Computed values

## Ti2VSi2 (P4/mbm), -1% uniaxial strain along [110]
DFT-r2SCAN results
density of electronic states g(E) within roughly 0.2 eV on either side of the Fermi level: 0.482 states/eV per atom
E_strained − E_unstrained: 1.265 meV/atom
tension-positive uniaxial stress: -2.912 GPa

## W₅Cu (P4/mmm)
DFT-HSE06 results
density of electronic states g(E) within roughly 0.2 eV on either side of the Fermi level: 0.446 states/eV per atom

## WPtGe (P4/nmm)
DFT-r2SCAN results
density of electronic states g(E) within roughly 0.2 eV on either side of the Fermi level: 0.642 states/eV per atom
direction-averaged ω_p: 4.300 eV
ω_p (basal plane): 4.962 eV
orientationally averaged ρλ figure of merit: 12.96 10⁻¹⁶ Ω m²
in-plane ρ_0 × λ (⊥ c): 9.898 10⁻¹⁶ Ω m²
bulk resistivity × MFP, c direction: 33.91 10⁻¹⁶ Ω m²

## BaMnGe (P4/nmm)
DFT-PBEsol results
remark: doubtful: it relaxed to a cell whose proportions differ from the given one's by over 8%
density of electronic states g(E) within roughly 0.2 eV on either side of the Fermi level: 0.821 states/eV per atom
spin polarization near E_F: -40.84 %
highest spin moment of any atom: 2.355 Bohr magnetons
experiment: ordered moment 3.7 μB (powder, for Mn, neutron diffraction)

## NbPt₂ (Immm), (001)-plane biaxial strain: +1.6%, cell clamped out of plane
rVV10 results
density of electronic states g(E) within roughly 0.2 eV on either side of the Fermi level: 0.652 states/eV per atom
Fermi-surface average of v_F: 5.391 10⁵ m/s
E_strained − E_unstrained: 13.34 meV/atom
mean biaxial stress (tension positive): 7.856 GPa

## LuHfZr₂ (Cmmm)
BLYP results
density of electronic states g(E) within roughly 0.2 eV on either side of the Fermi level: 1.393 states/eV per atom
Fermi-surface average of v_F: 4.112 10⁵ m/s

## BaCaMgAu2 (I-4m2)
DFT-r2SCAN results
density of electronic states g(E) within roughly 0.2 eV on either side of the Fermi level: 0.605 states/eV per atom
direction-averaged ω_p: 3.774 eV
ω_p (basal plane): 3.813 eV
c-axis unscreened plasma energy: 3.696 eV
orientationally averaged ρλ figure of merit: 18.31 10⁻¹⁶ Ω m²
in-plane ρ_0 × λ (⊥ c): 17.53 10⁻¹⁶ Ω m²

## ZrBiSe (Immm), keeping the ZrSbSe lattice
optB88-vdW results
density of electronic states g(E) within roughly 0.2 eV on either side of the Fermi level: 0.213 states/eV per atom

## Ni₂Cd₃ (P-3m1), keeping the Pd₂Cd₃ lattice
MS-B86bl results
density of electronic states g(E) within roughly 0.2 eV on either side of the Fermi level: 0.646 states/eV per atom

## IrNiCu₄ (P4/mmm)
HSEsol+SOC results
density of electronic states g(E) within roughly 0.2 eV on either side of the Fermi level: 0.422 states/eV per atom

## MnPd2In (Fm-3m), at 2.5 GPa
DFT-HSE06 results
density of electronic states g(E) within roughly 0.2 eV on either side of the Fermi level: 0.335 states/eV per atom
spin polarization near E_F: -12.81 %
highest spin moment of any atom: 4.508 Bohr magnetons
experiment: MnPd2In (Fm-3m) at ambient pressure: ordered moment 4.3 μB (powder, for Mn, neutron diffraction)

## Ti2Al (P63/mmc)
LAK results
density of electronic states g(E) within roughly 0.2 eV on either side of the Fermi level: 0.977 states/eV per atom

## TiIr2In (I4/mmm)
r2SCAN+SOC results
density of electronic states g(E) within roughly 0.2 eV on either side of the Fermi level: 0.283 states/eV per atom
Fermi-surface average of v_F: 6.932 10⁵ m/s

## Ta₄W (R-3m)
DFT-r2SCAN results
density of electronic states g(E) within roughly 0.2 eV on either side of the Fermi level: 1.022 states/eV per atom

## Ca2FeCo3Si2P2 (C2), +2.4% biaxial strain in the (001) plane, other dimensions held
DFT-r2SCAN results
density of electronic states g(E) within roughly 0.2 eV on either side of the Fermi level: 0.450 states/eV per atom
E_strained − E_unstrained: 13.42 meV/atom
mean biaxial stress (tension positive): 5.776 GPa

## RhNiCuAl₃ (P4mm)
DFT-r2SCAN results
density of electronic states g(E) within roughly 0.2 eV on either side of the Fermi level: 0.285 states/eV per atom

## Mg₂YSi₂ (P4/mmm), biaxially strained by -0.8% in the (001) plane
SCAN results
density of electronic states g(E) within roughly 0.2 eV on either side of the Fermi level: 0.323 states/eV per atom

## Y₂Ga (I4/mcm)
DFT (LDA) results
density of electronic states g(E) within roughly 0.2 eV on either side of the Fermi level: 1.519 states/eV per atom

## platinum monoboride (Cmcm), keeping the NiB lattice
DFT-r2SCAN results
density of electronic states g(E) within roughly 0.2 eV on either side of the Fermi level: 0.163 states/eV per atom
Fermi-surface average of v_F: 9.351 10⁵ m/s

## Ba₄PtP (P2/m), biaxially strained by -1% in the (010) plane
DFT (LDA) results
density of electronic states g(E) within roughly 0.2 eV on either side of the Fermi level: 0.692 states/eV per atom

## V₈Au (I4/mmm), biaxially strained by -2% in the (001) plane
DFT-r2SCAN results
density of electronic states g(E) within roughly 0.2 eV on either side of the Fermi level: 0.930 states/eV per atom
E_strained − E_unstrained: 9.866 meV/atom
mean biaxial stress (tension positive): -6.012 GPa

## Sc₂SnP (R-3m)
DFT-HSE06 results
density of electronic states g(E) within roughly 0.2 eV on either side of the Fermi level: 0.289 states/eV per atom
Fermi-surface average of v_F: 6.378 10⁵ m/s
Voigt–Reuss–Hill shear modulus: 44.82 GPa
VRH-averaged elastic modulus E: 113.7 GPa
elastic stiffness coefficient c11: 137.6 GPa
elastic stiffness coefficient c12: 44.53 GPa

## W2V2CN3 (Cmmm)
optPBE-vdW results
density of electronic states g(E) within roughly 0.2 eV on either side of the Fermi level: 0.763 states/eV per atom

## Pd₄Au (C2/m)
r2SCAN+SOC results
density of electronic states g(E) within roughly 0.2 eV on either side of the Fermi level: 1.597 states/eV per atom

## CoCu₅ (Cmmm), keeping the PdCu₅ lattice
DFT-PBEsol results
density of electronic states g(E) within roughly 0.2 eV on either side of the Fermi level: 0.861 states/eV per atom
spin polarization near E_F: -65.33 %
highest spin moment of any atom: 1.423 Bohr magnetons

## LaRuRhAs₂ (I-4m2), keeping the CaRuRhAs₂ lattice
DFT-HSE06 results
density of electronic states g(E) within roughly 0.2 eV on either side of the Fermi level: 0.337 states/eV per atom

## Ni3C (R-3c), -1% uniaxial strain along [11-20]
HSEsol results
density of electronic states g(E) within roughly 0.2 eV on either side of the Fermi level: 0.362 states/eV per atom
E_strained − E_unstrained: 0.378 meV/atom
tension-positive uniaxial stress: -1.511 GPa

## WPtCu (P-6m2)
DFT-r2SCAN results
density of electronic states g(E) within roughly 0.2 eV on either side of the Fermi level: 0.372 states/eV per atom
Fermi-surface average of v_F: 5.975 10⁵ m/s
direction-averaged ω_p: 5.530 eV
ω_p (basal plane): 4.241 eV
c-axis unscreened plasma energy: 7.468 eV
orientationally averaged ρλ figure of merit: 11.31 10⁻¹⁶ Ω m²

## CaPt2GaGe (I4mm)
r2SCAN+D3(BJ) results
density of electronic states g(E) within roughly 0.2 eV on either side of the Fermi level: 0.482 states/eV per atom

## NbTiCN (P-6m2), keeping the NbMoCN lattice
LAK results
density of electronic states g(E) within roughly 0.2 eV on either side of the Fermi level: 0.366 states/eV per atom

## Zr₂CSb (P6₃/mmc)
BLYP results
density of electronic states g(E) within roughly 0.2 eV on either side of the Fermi level: 0.581 states/eV per atom

## fcc Ir (Fm-3m)
DFT-PBEsol results
density of electronic states g(E) within roughly 0.2 eV on either side of the Fermi level: 0.913 states/eV per atom
Fermi-surface average of v_F: 7.899 10⁵ m/s
direction-averaged ω_p: 10.71 eV
orientationally averaged ρλ figure of merit: 3.699 10⁻¹⁶ Ω m²
experiment: Ir (Fm-3m): product of resistivity and mean free path 3.8 10⁻¹⁶ Ω m² (film, 295 K, by Fuchs' model, Fuchs-Sondheimer fit of resistivity against thickness)